DFT results

Compound, Space group, observed, Functional, Average volume per atom [Å^3/atom]
AgCuHgSnSe4, I-4, -, r2SCANh, 26
PrPO4, P21/c, volume 12.30 Å³/atom (diffraction), r2SCAN+rVV10, 12
defect chalcopyrite manganese gallium sulfide, -, MnGa2S4 (C2/c): volume 20.77 Å³/atom (diffraction), r2SCAN+rVV10, 21
rock-salt TaC, Fm-3m, volume 11.04 Å³/atom (diffraction), DFT (LDA), 11
InZr2N, P63/mmc, -, DFT-r2SCAN, 17
Ir2NiLa3, Pnma, -, DFT-r2SCAN, 24
SnK2Se3, P-1, -, r2SCAN+rVV10, 33
Co4SmB4, P42/n, -, DFT-r2SCAN, 10
Hf2Y2N3, R-3m, -, DFT-r2SCAN, 15
Ta7RhGa8F48, P1, -, DFT-r2SCAN, 17
Mg6Ba2Si3, P-62m, -, DFT-r2SCAN, 26
ZnCoHf, Imma, -, DFT-r2SCAN, 15